Computed values

According to r²SCAN, MgMn2Hg2Te5 (Cm) (spins ferromagnetic) has a largest spin moment on one atom of 4.416 μB.
At the GGA-PBEsol level, wurtzite ZnS (P6₃mc, No. 186) (started as wurtzite) shows a static permittivity of 9. In the lab, ZnS (sphalerite, F-43m) shows a static permittivity of 8.
At the HSE level, Ni₂In (P3̄m1, No. 164) shows a theoretical band gap of 0.0 eV.
At the HSE06+D3(BJ) level, C₂₇H₂₂N₂O (P1̄, No. 2) (at 3 GPa) shows a theoretical smallest direct gap of 2.641 eV and a hole mass (harmonic mean over directions) of 1.841 m_e.
At the r²SCAN level, Ba₂PbTeO₆ (C2/m, No. 12) shows an energy of formation of -2.2 eV/atom.
At the r²SCAN level, LiAg2NbSe4 (P-42m) shows a volume of 30 Å³/atom.
At the GGA-PBEsol level, Ba₃ZnAs₂O (P4/mmm, No. 123) (at 0.5 GPa) shows a median energy of the optical transitions of 3.423 eV.
At the HSE06+D3(BJ) level, VSnPt₂S₈ (P3m1, No. 156) shows a theoretical band gap of 0.0 eV.
According to PET-OMat-S (machine-learned potential), V₃MnGa₂C₂ (P3̄m1, No. 164) (P-3m1 order with 17% unlike pairs) has a transverse speed of sound in a polycrystal of 4.096 km/s and an elastic Debye temperature of 592.9 K.
According to EAM (force field), Ag₂CuAl (P4/mmm, No. 123) (on the lattice of Ni2CuAl) (remark: doubtful: it relaxed to a cell whose proportions differ from the given one's by over 8%) has an elastic constant C44 of 89.57 GPa, a Poisson's ratio (Hill average) of 0.394, a longitudinal speed of sound in a polycrystal of 5.444 km/s, a transverse speed of sound in a polycrystal of 2.274 km/s and an elastic Debye temperature of 330.3 K.
According to HSE, Mn₂Fe₅Al (I4/mmm, No. 139) (remark: doubtful: the cell isn't fully relaxed) has a theoretical band gap of 0.0 eV.
According to r²SCAN+SOC, Ru₃PtNiAl₅ (P4mm, No. 99) (+3% shear strain between [001] and [100]) has a density of states within about 0.2 eV of the Fermi level of 0.383 states/eV per atom.
At the GGA-PBEsol level, CaPb₂Hf₃O₉ (Cmmm, No. 65) (remark: doubtful) shows a hole mass (harmonic mean over directions) of 1.642 m_e.
According to HSE06+BSE, La₂ScAlO₆ (C2/m, No. 12) has a refractive index at 589 nm with excitons of 2.134.
At the HSE level, Pd₄AuCuSn₂ (Pmmm, No. 47) shows an energy of formation of -0.5 eV/atom.
According to GGA-PBEsol, La₂FeIr₄Ga₃ (P4̄m2, No. 115) (remark: not the ground state) has an elastic constant C13 of 133.5 GPa, an elastic constant C33 of 201.7 GPa, an elastic constant C44 of 37.85 GPa, a largest spin moment on one atom of 2.797 μB, a Poisson's ratio (Hill average) of 0.383 and a longitudinal speed of sound in a polycrystal of 4.076 km/s.
According to WC, Pb2CdSnS4 (P4mm) (+1% biaxial strain in the (001) plane) has a volume of 24 Å³/atom.
At the GGA-PBEsol level, Sr₂Nb₂O₇ (Cmc2₁, No. 36) (-0.8% uniaxial strain along [001]) shows a theoretical smallest direct gap of 2.717 eV. In the lab, unstrained Sr2Nb2O7 (layered perovskite, Cmc21) shows a band gap of 3.9 eV.
According to HSE, AuCu₂GeTe₄ (Aem2, No. 39) has a density of states within about 0.4 eV of the Fermi level of 0.308 states/eV per atom.
According to r²SCAN, Zr₆CN₅ (C2/m, No. 12) (+2% uniaxial strain along [010]) has a density of states within about 0.4 eV of the Fermi level of 0.278 states/eV per atom, an energy relative to the unstrained cell of 5.792 meV/atom and a uniaxial stress, positive in tension of 7.527 GPa.
According to GGA-PBEsol, FeTiAs (P6̄2m, No. 189) has a density of 7.021 g/cm³, a mean distance to the nearest neighbour of 2.512 Å, a lattice constant a of 6.829 Å, a lattice constant c of 3.138 Å and a mean distance from the Ti site to its 12 nearest neighbours of 2.753 Å.
According to HSE, MnNiS₂ (R3̄m, No. 166) has a theoretical band gap of 0.0 eV.
According to SCAN, TaP (Cmcm) (+2% biaxial strain in the (001) plane) has a density of states within about 0.2 eV of the Fermi level of 0.352 states/eV per atom, a mean Fermi velocity of 5.640 10⁵ m/s, an energy relative to the unstrained cell of 4.594 meV/atom and a mean in-plane stress, positive in tension of 2.656 GPa.
According to r²SCAN+rVV10, C6H6N2O2Te (P-1) has a mean electron mass of 2.04 m_e.
According to HSE, PtPdGeSi (P4mm, No. 99) has a theoretical band gap of 0.0 eV.
According to DD-RSH-CAM, TeOCl₄ (I4/m, No. 87) has a theoretical band gap of 3.0 eV.
At the r²SCAN level, Li₃VO₄ (I4̄2m, No. 121) shows a volume of 10 Å³/atom. Measurements on Li3VO4 (Pmn21) find a volume of 10.65 Å³/atom (diffraction).
At the PET-OMat-S (machine-learned potential) level, FeNi₅ (P4/mmm, No. 123) shows a bulk modulus of 184 GPa.
At the PBEsol+DMFT level, L10-ordered MnGa (+3% uniaxial strain along [110], other dimensions held) (remark: not the ground state) shows a largest lasting moment of a d shell in the paramagnet of 2.515 μB and a largest instantaneous moment of a d shell of 2.944 μB.
According to r²SCAN, In₂CuSn (Fm3̄m, No. 225) (at 4 GPa) (remark: doubtful) has a mean Fermi velocity of 8.727 10⁵ m/s.
According to PBEsol+DMFT, HoFe₃Cu₂ (P6/mmm, No. 191) has a largest lasting moment of a d shell in the paramagnet of 1.492 μB, a largest instantaneous moment of a d shell of 2.229 μB and a mass enhancement of the quasiparticles of 3.167.
According to MACE-MPA-0 (machine-learned potential), Ta₄Mn (I4/m, No. 87) has a shear modulus (Hill average) of 68.62 GPa, a Young's modulus (Hill average) of 187.7 GPa, an elastic constant C11 of 315.2 GPa, an elastic constant C12 of 180.5 GPa, an elastic constant C13 of 199.8 GPa and an elastic constant C33 of 345.6 GPa.